Simulation summary

## tetragonal strontium molybdate, start: r²SCAN
GW (G0W0@r2SCAN) results
calculated band gap: 6.23 eV

## monoclinic CsAlTe3 [P2_1/c]
hybrid DFT (HSE06) results
calculated band gap: 2.04 eV

## monoclinic Sr2GaBr [P2_1/m]
r2SCAN+rVV10 results
calculated band gap: 0.00 eV

## silver indium telluride chalcopyrite
HSEsol results
calculated band gap: 0.96 eV
measured: band gap = 0.96 eV

## cubic zinc peroxide [Pa-3]
hybrid DFT (HSE06) results
calculated band gap: 4.52 eV
measured: ZnO2 (Pa-3): band gap = 4.5 eV (nanostructure, optical measurement)

## monoclinic PbGe3Se4 [Pm]
r2SCAN+rVV10 results
calculated band gap: 0.94 eV

## monoclinic Ra7Mn6O19 [C2/m]
hybrid DFT (HSE06) results
calculated band gap: 3.43 eV

## rhombohedral Mg5O4(OH)2 [R-3m]
hybrid DFT (HSE06) results
calculated band gap: 6.26 eV